Calculated properties

DFT (PBEsol) predicts that CoNiSi2 (Pmc2_1, orthorhombic) has a volume of 12 Å³/atom.

PBE+D3 predicts that α-cristobalite-like carbon dioxide has a volume of 8 Å³/atom. When CO2 (Pa-3) is measured, the volume is 14.82 Å³/atom (150 K, diffraction).

DFT (PBEsol) predicts that KYCdAs2 (Cmc21) has a volume of 26 Å³/atom.

DFT (PBE) predicts that LiMg7 (Im-3m, cubic) has a volume of 22 Å³/atom.

DFT (r2SCAN) predicts that PbZnSSe (P63mc) has a volume of 26 Å³/atom.

DFT (PBE) predicts that ordered AlP0.6Sb0.4 (C2, monoclinic) has a volume of 24 Å³/atom.

DFT (PBEsol) gives Ca2PbTiO6 (I4/m, tetragonal) a volume of 12 Å³/atom.

rigid-ion Morse (force field) gives cubic calcium stannate a volume of 13 Å³/atom. Experiment gives CaSnO3 (Pm-3m) a volume of 12.28 Å³/atom (diffraction).

DFT (PBE) predicts that ordered Sr0.875Ca0.125 (Fm-3m, cubic) has a volume of 53 Å³/atom.

DFT-LDA gives cuprite-type silver oxide a volume of 17 Å³/atom. As measured, it has a volume of 17.50 Å³/atom (diffraction).

MACE-MPA-0 (machine-learned potential) gives NaLi2Ga3S3Se3 (P31m) a volume of 19 Å³/atom.

DFT (PBE) predicts that Pd7Ga3 (C2/m, monoclinic) has a volume of 15 Å³/atom.

DFT (PBEsol) predicts that GaLuO3 (R3c, rhombohedral) has a volume of 11 Å³/atom.

DFT (PBE) gives ordered Al0.5Ga0.5P (P3m1, trigonal) a volume of 21 Å³/atom.

PET-OMat-S (machine-learned potential) gives TiWAgCu2 (I4mm, tetragonal) a volume of 15 Å³/atom.

SevenNet-l3i5 (machine-learned potential) predicts that ordered Sn0.625Ge0.125Si0.25 (Cm, monoclinic) has a volume of 30 Å³/atom.

DFT (PBE) predicts that Mg2Ti3O8 (C2/m) has a volume of 11 Å³/atom.

DFT (PBE) predicts that scandium tantalate (ScTaO4) (C2/c, monoclinic) has a volume of 11 Å³/atom.

MACE-MPA-0 (machine-learned potential) gives Ca3GeS (Imma) a volume of 29 Å³/atom.

optB88-vdW predicts that PbSnCl4 (Pmn2_1, orthorhombic) has a volume of 27 Å³/atom.

DFT (PBE) predicts that KSbS2 (C2/c, monoclinic) has a volume of 31 Å³/atom.

PET-OMat-S (machine-learned potential) gives B1 cadmium selenide a volume of 24 Å³/atom. In experiments on CdSe (P63mc), the volume is 28.05 Å³/atom (diffraction).

DFT (PBEsol) gives In2Al2Se5S (C2, monoclinic) a volume of 22 Å³/atom.

MACE-MPA-0 (machine-learned potential) gives ZrSnSi2O8 (I-4m2) a volume of 11 Å³/atom.